Simulation summary

C1b MnPtSn was studied in DFT-r2SCAN, where its volume equals 19.9 Å3/atom. Experiment gives it a volume of 20.47 Å³/atom (diffraction).
Within DFT-r2SCAN, Mg₅Sc₄ [I4/mmm] is found to have a largest local moment of 0.37 μ_B, a saturation magnetization of 0.00 T, a Fermi-level spin polarization magnitude of 0.00 % and an E(lowest non-FM order) − E(FM) of -14 meV per magnetic atom.
Within r²SCAN+DMFT at 600 K with a fixed double counting, GaMnNi₂ [I4/mmm] is found to have a visible light transmittance of a 10 nm metal film (DMFT) of 23 %, a calculated paramagnetic-state gap in the dynamical mean-field theory calculation of optical properties of 0.0 eV, a ratio of DMFT to DFT optical spectral weight up to 0.5 eV of 90 %, a DMFT absorption coefficient at 5000 nm of 29.5 per μm, a R(5000 nm) from DMFT of 85 % and a DMFT solar absorptance of a flat surface of 38.3 %. When GaMnNi2 (phase not stated) is measured, the band gap is 0 eV (metallic, no gap).
Within DFT-HSE06, HfLa₂O₅ [Pnma] is found to have a formation energy of -3.61 eV atom⁻¹.
Cd4ZnSe5 [R3m] (temperature: 600, bands: hse06, doping: 21) was studied in Boltzmann transport with scattering in proportion to the density of states (r²SCAN's bands fitted to HSE06's, without spin-orbit coupling), where its p-type Seebeck coefficient S (p = 10²¹ cm⁻³, T = 600 K, τ⁻¹ ∝ DOS) equals 65.9 μV K⁻¹.
AlInLi₂Te₄ [I4̄] was studied in DFT-HSE06, where its phonon thermal conductivity in the direction of highest conductivity at 300 K from HSE06 Boltzmann transport calculations equals 6.48 W m-1 K-1.
chalcopyrite MgP₂Sn (gap: HSE06, wavelength: 589, thickness: 500) was studied in r²SCAN with independent particles and HSE06's gap, where its polarization anisotropy of the absorption onset equals 0.10 eV, its α(589 nm) equals 0.00 per μm, its photovoltaic efficiency limit for an absorber thickness of 500 nm equals 15.2 % and its ε_∞ (IPA) equals 7.95.
Within DFT-r2SCAN, Al₃Ge₃Y [P6₃/mmc] is found to have a volume of 21.8 Å3/atom.
Within DFT-PBEsol, a Ba₂PdSr₃(001) slab [Cmcm] is found to have a surface energy per unit area of 0.43 J/m2.
olivine-type Mg₂Se₄Sn was studied in DFT-r2SCAN, where its compression modulus equals 46 GPa.
InPd₈Te₂ [C2/m] was studied in DFT-r2SCAN, where its minimum over directions of the r2SCAN phonon-limited resistivity ρ at 300 K equals 11.92 μΩ·cm.
Bi₂CaPd [P4/nmm] was studied in r²SCAN+rVV10, where its formation energy equals -0.61 eV atom⁻¹.
Within r²SCAN+rVV10, WC-type HfS [P6̄m2] is found to have a compression modulus of 164 GPa.
BaO₈P₂Sr₂ [R3̄m] was studied in DFT-HSE06, where its calculated bandgap equals 7.37 eV.
a F₆NiSn(011̄2) slab [R3̄] was studied in r²SCAN+U (remark: may be polar), where its surface energy per unit area equals 1.58 J/m2.
Within AMSET without the carriers' screening of phonons (r²SCAN's bands fitted to HSE06's, with spin-orbit coupling), hexagonal antiperovskite Ba₃BiN is found to have a fraction of hole scattering due to polar phonons in the pure crystal at 600 K of 99 %, a best-to-worst-axis S²σ ratio at 600 K from AMSET, at the hole concentration that maximises the best-axis S²σ of 1.9, a maximum p-type power factor along the best axis at 600 K from AMSET of 5.3 μW/(cm K²), a p-type conductivity at p = 10¹⁹ cm⁻³ and 600 K (AMSET) of 41 S/cm and an AMSET-calculated mobility at 600 K for a hole concentration of 10¹⁹ cm⁻³ of 25 cm²/(V s).
Within DFT-r2SCAN, the (110) surface of Ag2ZnSiTe3S [Cm] (remark: perhaps lowered by a distortion) is found to have a surface energy per unit area of 0.26 J/m2.
a B₆LiNb₂(0001) slab [P6/mmm] was studied in r²SCAN+rVV10, where its surface energy per unit area equals 3.68 J/m2.
Al2GeO4 [Ama2] was studied in HSE06, on the structure from r²SCAN, of the electrons alone, at long wavelengths, where its HSE06 birefringence equals 0.108 and its HSE06 refractive index equals 1.742.
Within r²SCAN, with independent particles, MnCo5Al4 [P4/mmm] is found to have a film k at 365 nm of 2.27 and a n (film, λ = 365 nm) of 2.46.
Y3GaO [Cmcm] was studied in r²SCAN, from the optical spectrum, where its free-carrier plasma energy equals 2.81 eV.
Within DFT-r2SCAN, Zr3CN2 [P-3m1] is found to have a compression modulus of 250 GPa.
Within DFT-r2SCAN, O₁₉Os₆Sr₄ [I23] is found to have a fraction of the positive contribution to thermal expansion canceled by modes with negative Grüneisen parameters at 300 K (r2SCAN) of 0.00 % and a r2SCAN full-QHA average linear CTE at 300 K of 5.2 ×10⁻⁶ K⁻¹.
Within r²SCAN, intrinsic part, bands filled at 300 K, NaPd₄Tl₆ [I4̄2m] is found to have a σ_SH (r2SCAN) of 456 ħ/e S/cm.